{"compound": "In3GaSe4", "system": "sheet", "method": "PBEsol", "formation energy per atom [eV/atom]": -0.48}
{"compound": "cesium hexafluoroplatinate(IV)", "space_group": "No. 225", "method": "PET-MAD-S 1.6 (machine-learned potential)", "formation energy per atom [eV/atom]": -2.43}
{"compound": "HfWO5", "space_group": "No. 25", "method": "RPBE", "formation energy per atom [eV/atom]": -2.45}
{"compound": "Sc3In2GaN6", "space_group": "No. 12", "method": "SevenNet-l3i5 (machine-learned potential)", "formation energy per atom [eV/atom]": -0.85}
{"compound": "GeC7", "space_group": "No. 215", "method": "PBEsol", "remark": "doubtful: it includes the strain energy of another functional's geometry", "formation energy per atom [eV/atom]": 0.72}
{"compound": "β-indium monoselenide", "method": "r2SCAN+D3(BJ)-ATM+SOC", "formation energy per atom [eV/atom]": -0.66, "lab value": "InSe (rhombohedral, R3m): formation enthalpy -118 kJ/mol (298 K)"}
{"compound": "Nb2VB3", "space_group": "No. 139", "method": "LDA", "formation energy per atom [eV/atom]": -0.50}
{"compound": "Sr2OsH6", "space_group": "Fm-3m", "method": "MACE-MPA-0+D3(BJ) (machine-learned potential)", "formation energy per atom [eV/atom]": -0.67}
{"compound": "InAl2", "space_group": "No. 164", "method": "PBE", "formation energy per atom [eV/atom]": 0.15}
{"compound": "triniobium octachloride", "space_group": "No. 164", "system": "2D sheet, 1 ML", "method": "PBE+D3(BJ)", "formation energy per atom [eV/atom]": -1.33}
{"compound": "ordered Si0.5Ge0.5O2", "space_group": "No. 20", "method": "revPBE", "remark": "doubtful: it includes the strain energy of another functional's geometry", "formation energy per atom [eV/atom]": -1.99}
{"compound": "InGaAlN3", "space_group": "P21", "method": "PBEsol+D3", "remark": "doubtful: it includes the strain energy of another functional's geometry", "formation energy per atom [eV/atom]": -0.71}
{"compound": "TaWS4", "space_group": "Cm", "method": "PET-OMat-S (machine-learned potential)", "remark": "doubtful: it includes the strain energy of another functional's geometry", "formation energy per atom [eV/atom]": -0.91}
{"compound": "Ni3Al4", "space_group": "No. 12", "method": "LDA", "remark": "doubtful: it includes the strain energy of another functional's geometry", "formation energy per atom [eV/atom]": -0.43}
{"compound": "SrAl2Si2", "space_group": "No. 164", "method": "SevenNet-l3i5 (machine-learned potential)", "formation energy per atom [eV/atom]": -0.31}
{"compound": "BeHg3Zn2S6", "space_group": "Cm", "method": "r2SCAN", "formation energy per atom [eV/atom]": -0.54}
{"compound": "ordered Sn0.125Si0.875", "space_group": "No. 35", "method": "PET-MAD-S 1.6 (machine-learned potential)", "formation energy per atom [eV/atom]": 0.18}
{"compound": "KLiSnN2", "space_group": "No. 115", "method": "WC", "formation energy per atom [eV/atom]": -0.09}
{"compound": "ordered AlP0.2As0.8", "space_group": "No. 160", "method": "PBE+D3", "remark": "doubtful: it includes the strain energy of another functional's geometry", "formation energy per atom [eV/atom]": -0.53}
{"compound": "HfSTe", "space_group": "No. 156", "system": "2D sheet, 1 ML", "method": "PET-OMat-S (machine-learned potential)", "remark": "doubtful: it includes the strain energy of another functional's geometry", "formation energy per atom [eV/atom]": -1.19}
{"compound": "Sb2STe2", "space_group": "No. 12", "method": "SCAN", "remark": "doubtful: it includes the strain energy of another functional's geometry", "formation energy per atom [eV/atom]": -0.12}
{"compound": "yttrium tantalate", "space_group": "No. 4", "method": "PBEsol", "formation energy per atom [eV/atom]": -3.31, "lab value": "YTaO4 (M' monoclinic, P2/c): formation enthalpy -2067 kJ/mol (powder, 298 K, oxide melt solution calorimetry with literature oxide enthalpies)"}
{"compound": "TiMoN", "space_group": "No. 109", "method": "r2SCAN+D3(BJ)", "formation energy per atom [eV/atom]": -0.96}
{"compound": "ordered Ge2.5Si1.5C", "space_group": "No. 8", "method": "r2SCAN", "formation energy per atom [eV/atom]": 0.35}
{"compound": "Sc4InGa3N8", "space_group": "No. 10", "method": "rev-vdW-DF2", "remark": "doubtful: it includes the strain energy of another functional's geometry", "formation energy per atom [eV/atom]": -1.02}
{"compound": "Ti6CN5", "space_group": "P2/m", "method": "PBE", "remark": "doubtful: it includes the strain energy of another functional's geometry", "formation energy per atom [eV/atom]": -1.57}
{"compound": "HfTaSe4", "space_group": "No. 12", "method": "PBE+D3(BJ)", "formation energy per atom [eV/atom]": -1.04}
{"compound": "Bi6Te5Se", "space_group": "No. 156", "method": "LDA", "formation energy per atom [eV/atom]": -0.20}
{"compound": "Hg3ZnSe2Te2", "space_group": "No. 6", "method": "PBEsol", "formation energy per atom [eV/atom]": -0.22}
{"compound": "Sn4Pt4S8Te7Se", "space_group": "P3m1", "method": "PBE+D3(BJ)", "formation energy per atom [eV/atom]": -0.30}
{"compound": "PbGe2C", "space_group": "No. 187", "method": "r2SCAN", "remark": "doubtful: it includes the strain energy of another functional's geometry", "formation energy per atom [eV/atom]": 0.63}
{"compound": "alpha-silver(II) fluoride", "method": "PET-MAD-S 1.6 (machine-learned potential)", "remark": "doubtful: it includes the strain energy of another functional's geometry", "formation energy per atom [eV/atom]": -1.31, "lab value": "formation enthalpy -354 kJ/mol, or -1.22 eV/atom (298.15 K)"}